Simulation summary

At the r²SCAN level, P substituting for Te in Zn3MnTe4 (space group P-42m, No. 111) (1 in 16) (remark: doubtful) shows a total spin magnetic moment of the cell of 0.406 μ_B and a max. atomic spin moment ms of 4.446 μ_B.

At the GGA-PBEsol level, ScCuOS (space group P4/nmm) shows a direction-averaged hole mass mh (harmonic mean) of 0.718 m0, a Voigt–Reuss–Hill shear modulus of 34.96 GPa, a VRH Young's modulus of 94.92 GPa, an elastic modulus C11 of 217.3 GPa and an elastic modulus C12 of 77.94 GPa.

At the r²SCAN level, PbO2 (space group Pnma) shows a lattice parameter a of 8.085 Å, a cell parameter along the b axis of 3.513 Å, a c lattice constant of 5.633 Å, a D_calc of 9.932 g/cm3, a mean NN distance of 2.211 Å and a minimum nearest-neighbour distance of 2.200 Å. When PbO2 (P42/mnm) is measured, the density is 9.643 g/cm³ (293 K).

At the r²SCAN+SOC level, a neutral missing C atom (site 2 of 4) in Si7C4Ge3 (space group P1, No. 1) (28-atom cell) shows a near-Fermi-level density of states (DOS, window half-width ≈ 0.4 eV) of 0.117 states/eV per atom.

According to CAM-B3LYP, FeVO4 (space group Imma) has a calculated largest spacing between adjacent energy levels near the Fermi level of 5.204 eV, a calculated occupied-unoccupied gap of 5.204 eV and a max. atomic spin moment ms of 4.120 μ_B. When FeVO4 (P-1) is measured, the ordered moment is 4.51 μB (for Fe, the largest of three sites, along the ellipse's major axis, at 2 K, by neutron diffraction). When FeVO4 (phase I, P-1) is measured, the band gap is 2.1 eV.

At the r²SCAN+D3(BJ)-ATM level, a neutral missing Sr atom in PtRh3Sr2 (space group R-3m, No. 166) (24-atom cell, from the pure elements) shows a defect formation enthalpy ΔHf of 3.26 eV.

According to HSE, a (0001) slab of WTa2 (space group P-3m1, No. 164) (8.5 Å film) has an E_vac − EF of 3.78 eV.

According to HSE12s+SOC, a (001) slab of MoTa2O6 (space group P42/mnm, No. 136) (12.8 Å film) (remark: doubtful: the cell isn't fully relaxed) has an electron affinity χ of 3.47 eV.

At the HSEsol level, Zn5PdMg2 (space group I4/mmm, No. 139) shows a near-Fermi-level density of states (DOS, window half-width ≈ 0.4 eV) of 0.256 states/eV per atom.

At the r²SCAN+D3(BJ)-ATM level, Cd2Rb2SSe2 (space group C2/m, No. 12) shows a formation energy of -1.09 eV per atom.

At the r²SCAN-L level, a sheet of MoWTaSe6 (space group Cm, No. 8) (1 layer) shows a near-Fermi-level density of states (DOS, window half-width ≈ 0.2 eV) of 0.452 states/eV per atom.

According to GGA-PBEsol, a (11-20) slab of ZnCd4S5 (space group R3m, No. 160) (6.1 Å film) has an electron affinity χ of 4.06 eV.

According to AM05, phi-AgIn2 (space group I4/mcm) (remark: doubtful: the k-mesh, or the interpolation on it, may be too coarse) has a near-Fermi-level density of states (DOS, window half-width ≈ 0.4 eV) of 0.359 states/eV per atom.

According to r²SCAN+D3(BJ), a sheet of La2GeI2 (space group R-3m, No. 166) (3 layers) has an E_vac − E_VBM of 5.06 eV.

At the HSE level, Sn2Mg25Te27 (space group R3m, No. 160) (far pair) shows an E_int of the pair (< 0 for attraction) of -0.057 eV.

According to GGA-PBEsol, Hg2Zn3S4Se (space group I-4m2) has a calculated VBM–CBM gap of 0.58 eV.

According to GGA-PBEsol, a (100) slab of CuTa2O6 (copper(II) tantalate) (space group P-1, No. 2) (14.6 Å film) (remark: not the ground state) has a net magnetic moment μ of 0.11 Bohr magnetons per atom.

At the HSE level, a neutral missing Sb atom in Al3PAsSb (space group C2221, No. 20) (24-atom cell) shows a calculated largest spacing between adjacent energy levels near the Fermi level of 0.294 eV and a calculated occupied-unoccupied gap of 0.000 eV.

According to DFT-LDA, TiAg2Al9 (space group P4/mmm) has a near-Fermi-level density of states (DOS, window half-width ≈ 0.4 eV) of 0.412 states/eV per atom.

At the HSE level, a (0001) slab of AlPd2Sc4 (space group R-3m, No. 166) (7.3 Å film) shows a calculated VBM–CBM gap of 0.00 eV.

According to MACE-MPA-0 (machine-learned potential), Si4CSnGe2 (space group Cm, No. 8) has an isotropic aggregate VS of 2.833 km/s and a θD^el of 348.1 K.

At the SevenNet-l3i5 (machine-learned potential) level, Ge3Pb5 (space group Fmm2, No. 42) (remark: doubtful: it relaxed to a cell whose proportions differ from the given one's by over 8%) shows a V/N of 35.5 Å^3/atom.

According to mBEEF, a (101) slab of Ga4Ti2La (space group I4/mmm, No. 139) (12.7 Å film) has an E_vac − EF of 4.45 eV.

According to PET-OMat-S (machine-learned potential), Zn4NiPtScLa (space group Amm2, No. 38) has a V/N of 18.2 Å^3/atom.

At the HSE level, Pt substituting for Ni in double perovskite WNiCa2O6 (1 in 4) shows a lattice parameter a of 5.486 Å, a cell parameter along the b axis of 5.644 Å, a c lattice constant of 9.411 Å, a mean dopant–neighbour distance over the 6 closest atoms of 2.209 Å and an atomic volume change ΔΩ/Ω0 of 2.551 %.

At the r²SCAN level, Lu substituting for Mo in scheelite-type calcium molybdate (space group I41/a, No. 88) (12.5% Lu) shows a calculated largest spacing between adjacent energy levels near the Fermi level of 2.399 eV and a calculated occupied-unoccupied gap of 0.565 eV. Experimentally, undoped CaMoO4 (tetragonal scheelite, I41/a) has a band gap of 3.79 eV (powder, UV-vis diffuse reflectance).

According to PBEsol+D3(BJ), a (110) slab of SnAu (space group P4/mmm, No. 123) (4.9 Å film) (remark: doubtful: it includes the strain energy of another functional's geometry) has a surface formation energy of 0.98 J m-2.

At the GGA-PBEsol level, a (101) slab of IrHf4As (space group P4/mcc, No. 124) (8.4 Å film) shows a near-Fermi-level density of states (DOS, window half-width ≈ 0.2 eV) of 0.899 states/eV per atom.

According to r²SCAN, La2Ti13Se12 (space group C2/m) (far pair) has a near-Fermi-level density of states (DOS, window half-width ≈ 0.4 eV) of 0.696 states/eV per atom and an E_int of the pair (< 0 for attraction) of -1.442 eV.

At the PET-OMAD-S+D3(BJ) (machine-learned potential) level, Zn substituting for Cu in CuSrAs (space group P63/mmc, No. 194) (1 in 8) shows a substitutional energy of 0.09 eV.

At the PBEsol+DMFT level, Mn substituting for Ge in β-molybdenum digermanide (5.56% Mn) shows a largest long-lived d-shell local moment in the paramagnetic state of 3.554 μ_B and a largest instantaneous d-electron local moment of 3.716 μ_B.

At the GGA-PBEsol level, Zr substituting for V in TiVMo6 (space group P4/mmm) (1 in 4) shows a substitutional energy of 0.60 eV.